compound, space group, system, method, remark, result, lab value
Cr2ZrCN2, I4mm, -2.4% biaxial strain in the (001) plane, DFT (r2SCAN), -, magnetic moment 0.9 μB/atom, -
Ti3Al5, Pmmm, "+3% biaxial strain in the (010) plane, other dimensions held", DFT-PBE, -, average DOS within approximately ±0.2 eV of the Fermi level 0.638 states/eV per atom, -
AgSbCl₄, C2/m, biaxially strained by +1% in the (100) plane, PBE+D3(BJ), -, longest Cl bond length in the first coordination shell 2.943 Å; relative change in the (100) interplanar spacing -1.013 %, -
LiICl2, R-3m, -, PBE+D3(BJ), -, V/N 31 Å3/atom, -
In3SbP2, I-4m2, -0.5% biaxial strain in the (110) plane, DFT-PBE, -, V/N 30 Å3/atom, -
TiGe₃Si₂N₈, Pm, -, DFT-PBEsol, -, calculated lowest direct band-gap energy E_dir 2.311 eV, -
FeNi, Cm, biaxially strained by -2% in the (001) plane, DFT-PBE, -, magnetic moment 1.6 μB/atom, "unstrained FeNi (alloy, Fm-3m): saturation moment per atom 1.64 μB (magnetic induction)"
Cr₇Ta₆, R3̄m, -, MACE-MPA-0 (machine-learned potential), -, E_f -0.1 eV atom⁻¹, -
Al₆Cu₄CoRh, P2/m, -, DFT-PBEsol, -, mean Rh-site bond distance (CN = 12) 2.631 Å, -
rhombohedral elemental bismuth, R3̄m, -, DFT-PBEsol, "doubtful: the k-mesh, or the interpolation on it, may be too coarse", average DOS within approximately ±0.2 eV of the Fermi level 0.046 states/eV per atom, -
GeHf5N8, I-4, -, PET-OMat-S (machine-learned potential), -, wavenumber of the lowest-lying optical phonon at the Brillouin zone centre (negative if imaginary) 70.38 cm⁻¹, -
ordered CuAl₀.₂₅Ga₀.₇₅O₂, P3̄m1, "(0001) in-plane biaxial strain of +2.4%, no out-of-plane cell relaxation", DFT-PBE, -, calculated lowest direct band-gap energy E_dir 1.419 eV, -
cadmium(II) sulfide, P6₃mc, in the CdSe lattice, Stillinger-Weber (force field), -, Voigt–Reuss–Hill shear modulus 36.07 GPa; aggregate Young's modulus Y (VRH) 85.22 GPa; elastic stiffness coefficient c11 94.58 GPa; elastic stiffness coefficient c12 21.64 GPa; elastic stiffness coefficient c13 17.59 GPa; elastic stiffness coefficient c33 98.62 GPa, "unstrained CdS (P63mc): C12 54 GPa, C13 51 GPa; unstrained CdS (greenockite, P63mc): C11 86.5 GPa (single crystal, 298 K); unstrained CdS (hexagonal, P63mc): shear modulus 15 GPa (293 K, polycrystal average from single-crystal data), Young's modulus 42 GPa (293 K, polycrystal average from single-crystal data), C33 93.61 GPa (single crystal, 298 K)"
Mn6PtNiN2, P4/mmm, +1.2% biaxial strain in the (001) plane, r2SCAN+rVV10, -, average DOS within approximately ±0.2 eV of the Fermi level 1.209 states/eV per atom; E_strain 6.112 meV/atom; mean biaxial stress (tension positive) 8.036 GPa, -
ordered In₀.₅Ga₀.₂₅Al₀.₂₅Sb, Pm, -, PET-OMat-S (machine-learned potential), -, E_f -0.1 eV atom⁻¹, -
monoclinic HfO2, P21/c, -, DFT-PBEsol, doubtful: it includes the strain energy of another functional's geometry, E_f -3.7 eV atom⁻¹, "formation enthalpy -1145 kJ/mol (298 K, Barin thermochemical tables)"